DFT results

According to DFT-r2SCAN, Dy3Pd2Hg3 [P-62m] has a shear modulus of 30 GPa and a Young's modulus of 81 GPa.
At the DFT-r2SCAN level, pyrochlore Sc2Si2O7 [Fd-3m] shows a shear modulus of 165 GPa and a Young's modulus of 410 GPa. Experimentally, Sc2Si2O7 (beta (type C), C2/m) has a Young's modulus of 229 GPa (ceramic, 300 K, nanoindentation).
According to DFT-r2SCAN, monoclinic cobalt monogermanide [C2/m] has a shear modulus of 96 GPa and a Young's modulus of 242 GPa.
According to r2SCAN+rVV10, BaSnS3 [Pnma] has a shear modulus of 30 GPa and a Young's modulus of 76 GPa.
According to DFT-r2SCAN, chalcopyrite zinc tin phosphide has a shear modulus of 44 GPa and a Young's modulus of 109 GPa.
At the DFT-r2SCAN level, Rh2HfSi [Cmcm] shows a shear modulus of 68 GPa and a Young's modulus of 184 GPa.
At the DFT-r2SCAN level, YPdAl4Ge2 [R-3m] shows a shear modulus of 56 GPa and a Young's modulus of 139 GPa.
At the r2SCAN+rVV10 level, alpha-cesium fluorosulfite shows a shear modulus of 5 GPa and a Young's modulus of 14 GPa.
According to DFT-r2SCAN, double perovskite Ca2AlTaO6 has a shear modulus of 113 GPa and a Young's modulus of 283 GPa.
At the DFT-r2SCAN level, RaZnO2 [P3121] shows a shear modulus of 37 GPa and a Young's modulus of 98 GPa.
At the DFT-r2SCAN level, Cu2AlBSe4 [I-4] shows a shear modulus of 40 GPa and a Young's modulus of 104 GPa.
According to DFT-r2SCAN, Zr5NbC3 [C2/m] has a shear modulus of 93 GPa and a Young's modulus of 237 GPa.